{"compound": "V3Te", "space_group": "Pm-3n, no. 223", "method": "DFT (r2SCAN)", "E_form [eV per atom]": -0.2}
{"compound": "Mg2STe", "space_group": "I-42d", "method": "SevenNet-0 (machine-learned potential)", "E_form [eV per atom]": -1.1}
{"compound": "V3P", "space_group": "I-4, no. 82", "method": "hybrid DFT (HSE06)", "remark": "doubtful: it includes the strain energy of another functional's geometry", "E_form [eV per atom]": -0.8}
{"compound": "WRu12", "space_group": "Im-3", "method": "PET-OMat-S (machine-learned potential)", "E_form [eV per atom]": 0.2}
{"compound": "ordered ZnSnSi0.5Ge0.5O5", "space_group": "C2, no. 5", "method": "SevenNet-0 (machine-learned potential)", "E_form [eV per atom]": -1.8}
{"compound": "ordered PdSi2.5Ge0.5P2", "space_group": "P1, no. 1", "method": "DFT (PBEsol)", "E_form [eV per atom]": -0.3}
{"compound": "Ga7N4P3", "space_group": "R3m, no. 160", "method": "DFT (r2SCAN)", "E_form [eV per atom]": -0.3}
{"compound": "Ni8Sn2Sb", "space_group": "Immm", "method": "PET-OMat-S (machine-learned potential)", "E_form [eV per atom]": -0.1}
{"compound": "TiVC2", "space_group": "P63/mmc, no. 194", "method": "DFT (r2SCAN)", "E_form [eV per atom]": -0.8}
{"compound": "Ta2TiPt2Se10", "space_group": "Cm, no. 8", "method": "HSE06+D3(BJ)", "remark": "doubtful: it includes the strain energy of another functional's geometry", "E_form [eV per atom]": -0.8}
{"compound": "CaOF", "space_group": "C2/m, no. 12", "method": "SevenNet-0 (machine-learned potential)", "E_form [eV per atom]": -2.9}
{"compound": "PbZrSe3", "space_group": "Pnma", "method": "DFT (r2SCAN)", "E_form [eV per atom]": -1.2}
{"compound": "ordered LiBr0.5I0.5", "space_group": "Cm, no. 8", "method": "r²SCAN+D3(BJ)-ATM", "remark": "doubtful: it includes the strain energy of another functional's geometry", "E_form [eV per atom]": -1.7}
{"compound": "ordered CaCu4Sb1.5As0.5", "space_group": "Amm2, no. 38", "method": "DFT (PBEsol)", "E_form [eV per atom]": -0.3}
{"compound": "ordered Hf0.25Zr0.5Ti0.25Se2", "space_group": "C2/m, no. 12", "method": "rev-vdW-DF2", "E_form [eV per atom]": -1.3}
{"compound": "AgZnGaTe3", "space_group": "Cm, no. 8", "method": "AM05", "remark": "doubtful: it includes the strain energy of another functional's geometry", "E_form [eV per atom]": -0.2}
{"compound": "La2RhAs2", "space_group": "P63/mmc, no. 194", "method": "PET-MAD-S 1.6 (machine-learned potential)", "E_form [eV per atom]": -1.4}
{"compound": "Hf6AlAs2", "space_group": "P-62m, no. 189", "method": "PET-OMat-S (machine-learned potential)", "E_form [eV per atom]": -0.6}
{"compound": "Zr4ZnIn", "space_group": "C2/m, no. 12", "method": "PET-OMAD-S (machine-learned potential)", "E_form [eV per atom]": -0.2}
{"compound": "AgBiOSe", "space_group": "P4/nmm, no. 129", "method": "r²SCAN+D3(BJ)-ATM", "E_form [eV per atom]": -0.7}
{"compound": "InGa2As2Sb", "space_group": "I-4m2", "method": "optPBE-vdW", "remark": "doubtful: it includes the strain energy of another functional's geometry", "E_form [eV per atom]": -0.2}
{"compound": "CaCoO2", "space_group": "Cmmm, no. 65", "method": "r²SCAN+rVV10", "E_form [eV per atom]": -2.1}
{"compound": "BaSrYTaO6", "space_group": "I-4, no. 82", "method": "hybrid DFT (HSE06)", "E_form [eV per atom]": -3.3}
{"compound": "FePd3Cu", "space_group": "Cmcm, no. 63", "method": "r²SCAN+rVV10", "remark": "doubtful: it includes the strain energy of another functional's geometry", "E_form [eV per atom]": -0.2}
{"compound": "Ba2Au5As3", "space_group": "P-4m2, no. 115", "method": "hybrid DFT (HSE06)", "remark": "doubtful: it includes the strain energy of another functional's geometry", "E_form [eV per atom]": -0.5}
{"compound": "Zn2SnSe2S2", "space_group": "P2, no. 3", "method": "PBEsol+D3", "remark": "doubtful: it includes the strain energy of another functional's geometry", "E_form [eV per atom]": -0.6}
{"compound": "CaZnS2", "space_group": "Pmmn, no. 59", "method": "DFT (PBEsol)", "E_form [eV per atom]": -1.3}
{"compound": "V2Ir3Al", "space_group": "P4/mmm", "method": "SevenNet-0 (machine-learned potential)", "E_form [eV per atom]": -0.6}
{"compound": "Cd2Cu3Ga", "space_group": "P63/mmc, no. 194", "method": "SevenNet-l3i5 (machine-learned potential)", "E_form [eV per atom]": -0.1}
{"compound": "KTaO3 (potassium tantalate)", "space_group": "C2/c, no. 15", "method": "hybrid DFT (HSE06)", "E_form [eV per atom]": -2.6, "experimental value": "KTaO3 (perovskite, Pm-3m): formation enthalpy = -1408 kJ/mol (powder, calorimetry)"}
{"compound": "wurtzite indium antimonide", "method": "MS2", "E_form [eV per atom]": -0.1, "experimental value": "InSb (F-43m): formation enthalpy = -30.5 kJ/mol"}
{"compound": "Nb4WMo5", "space_group": "P4/mmm", "method": "DFT-LDA", "remark": "doubtful: it includes the strain energy of another functional's geometry", "E_form [eV per atom]": -0.1}